C15 LaRu2 by r2SCAN+rVV10 -> enthalpy of formation -0.10 eV per atom
Heusler ScCu2Al by r2SCAN -> magnetization M 0.00 μB per atom
Ca3Au5 [P-62m, no. 189] by PBE -> enthalpy of formation -0.76 eV per atom
NaCl-type YSe by r2SCAN+rVV10 -> atomic volume 23.6 Å3/atom [experiment: volume = 23.19 Å³/atom (diffraction)]
NaTiON [Pmmn, no. 59] by r2SCAN -> magnetization M 0.00 μB per atom
Ho2CBi [P63/mmc, no. 194] by PBEsol with the coupling to phonons -> electronic specific heat coefficient γ 3.68 mJ/(mol K²)
RbKWO4 [C2/m, no. 12] by r2SCAN -> atomic volume 19.2 Å3/atom
PN [Pnma, no. 62] by HSE06 -> computed smallest valence-to-conduction band separation at the same k-point 2.69 eV, D_calc 2.42 g/cm^3, energy relative to the most stable decomposition products 241 meV per atom
LaRhIr2Ga2 [Cmmm, no. 65] by anisotropic Eliashberg theory in PBEsol -> anisotropic Eliashberg Tc 5.4 K
MgF2 [Pa-3] by HSE06 -> computed E_gap 9.39 eV [experiment: MgF2 (P42/mnm): band gap = 12.4 eV (reflectance)]
NaGeBr3 [R3c, no. 161] by r2SCAN+rVV10 -> hydrostatic piezoelectric strain constant 50.5 pC/N, minimum principal converse piezoelectric coefficient d with the field along the polar axis 6.5 pC/N, largest shear component of the piezoelectric tensor dij 48.3 pC/N, highest piezoelectric coupling k² for thickness-shear vibration 18.7 %
LuNiSi2 [Cmcm, no. 63] by r2SCAN, for the best-conducting or the mean polarisation -> energy of the lowest-lying plasmon mode for the most conducting or the mean polarization 17.93 eV
Y2TeI [R-3m, no. 166] by r2SCAN+rVV10 -> magnetization M 0.00 μB per atom
Na2Nb3O6 [P-62m, no. 189] by r2SCAN, from the optical spectrum -> intraband plasma frequency 2.17 eV
KTlCN2 [Cm, no. 8] by r2SCAN -> D_calc 5.01 g/cm^3, energy relative to the most stable decomposition products 85 meV per atom, cohesion energy 4.24 eV per atom
Pt2CuGa [P4/mmm] by r2SCAN -> D_calc 15.56 g/cm^3, energy relative to the most stable decomposition products 6 meV per atom, cohesion energy 5.04 eV per atom, electronic density of states at the Fermi level N(EF) 0.19 per eV per atom
Sr2MgGe2 [P4/mbm, no. 127] by r2SCAN -> D_calc 4.15 g/cm^3, energy relative to the most stable decomposition products 128 meV per atom, cohesion energy 3.16 eV per atom, electronic density of states at the Fermi level N(EF) 0.49 per eV per atom
SbTe [P-3m1, no. 164] by rev-vdW-DF2 -> atomic volume 32.5 Å3/atom
anti-Ruddlesden–Popper Ca4As2O [I4/mmm, no. 139] by r2SCAN, at 300 K with vibrations -> phonon-corrected volume V at 300 K from the r2SCAN meta-GGA 22.98 Å3/atom
CaPb2O3 [I4/mmm, no. 139] by r2SCAN, of the electrons alone, at long wavelengths -> refr. index 2.675, birefringence Δn 0.377
Li2UF5 [Cmmm, no. 65] by r2SCAN+U -> magnetization M 0.00 μB per atom
CaGeN2 [Pna21, no. 33] by r2SCAN -> atomic volume 13.6 Å3/atom
InSn2I5 [I4/mcm, no. 140] by r2SCAN+rVV10 with independent particles and HSE06's gap -> IPA optical dielectric constant 7.81, polarization anisotropy of the absorption onset 0.14 eV, theoretical maximum solar cell efficiency for a film 30 nm thick 5.3 %, abs. coeff. (589 nm) 0.03 per μm
RbBH4 [P42/nmc, no. 137] by HSE06 -> computed E_gap 7.27 eV